With rigid-ion Morse (force field), we obtain for NiAs-type BaO (space group P6<sub>3</sub>/mmc) (under uniaxial strain of +2.4% in the [1-100] direction) (remark: without LO-TO splitting) a highest phonon wavenumber at q = 0 (without LO–TO splitting) of 461 1/cm. Experiment gives unstrained BaO (Fm-3m) a highest zone-centre phonon of 146 cm⁻¹ (infrared TO mode).

With PBEsol, we obtain for monoclinic MnFePt<sub>4</sub>Ni<sub>4</sub> (space group P2/m) (remark: not the ground state) a formation energy of 0.03 eV/atom.

With PBEsol, we obtain for orthorhombic Ca<sub>3</sub>In<sub>2</sub>Al (space group Cmmm) an atomic volume of 26.5 Å³/atom.

With N12, we obtain for rhombohedral CsYSe<sub>2</sub> (space group R3m) an electron band mass of 0.54 m_0.

Calculations on orthorhombic LaTaO<sub>4</sub> (space group Cmc2<sub>1</sub>) (-3.6% (010) biaxial strain) with PET-MAD-S 1.6 (machine-learned potential) yield an atomic volume of 13.1 Å³/atom. In the lab, unstrained LaTaO4 (Cmc21) shows a volume of 13.63 Å³/atom (diffraction).

Calculations on trigonal In<sub>2</sub>GaAlP<sub>4</sub> (space group P3m1) (6 GPa) with PBEsol yield an atomic volume of 21.2 Å³/atom.

With HISS, we obtain for monoclinic Sr<sub>4</sub>PtPd (space group C2/m) (keeping the Ba<sub>4</sub>PtPd lattice) an average DOS within approximately ±0.2 eV of the Fermi level of 0.368 states/eV per atom.

With HSE06+BSE, we obtain for alpha-CdSO4 (space group Pmn21) (at 2 GPa) a BSE refractive index at 589 nm of 1.816.